First-principles data

DFT (PBE) predicts that Cu3 Pt1 in Pm3̄m (at 2.5 GPa) has a volume of 12.8 Å³ per atom.

DFT (PBE) predicts that Al2 Ni1 Ru1 in P4/mmm (+3% biaxial strain in the (001) plane) has a volume of 13.4 Å³ per atom.

DFT (PBEsol) gives Cd6 S5 Se1 in P3m1 a volume of 25.2 Å³ per atom.

DFT (PBEsol) predicts that zinc blende tin antimonide has a volume of 38.4 Å³ per atom. When SnSb (Fm-3m) is measured, the volume is 28.79 Å³/atom (diffraction).

DFT (PBE) gives Co1 Ni2 Pt1 Si2 in P3m1 a volume of 11.9 Å³ per atom.

non-SCC DFTB (tight binding) gives rutile-type silicon dioxide (at 1.5 GPa) a volume of 7.5 Å³ per atom. Measurements on SiO2 (P42/mnm) at ambient pressure find a volume of 7.75 Å³/atom (diffraction).

DFT (PBEsol) gives CdZnO2 in P3m1 (-1% uniaxial strain along [0001]) a volume of 13.9 Å³ per atom.

rev-vdW-DF2 predicts that Ga2 Zn1 in Fm3̄m has a volume of 19.0 Å³ per atom.

DFT (r2SCAN) gives As1 In5 P4 in I4̄m2 (-0.75% biaxial strain in the (001) plane) a volume of 26.1 Å³ per atom.

DFT (PBEsol) predicts that CoNi3 in R-3m (-1.5% uniaxial strain along [0001]) has a volume of 10.3 Å³ per atom.

PBE+D3(BJ) predicts that Mo3 Re1 S8 in P6̄m2 (at 3 GPa) has a volume of 16.4 Å³ per atom.

DFT (LDA) gives InSbSe3 in R3m a volume of 23.8 Å³ per atom.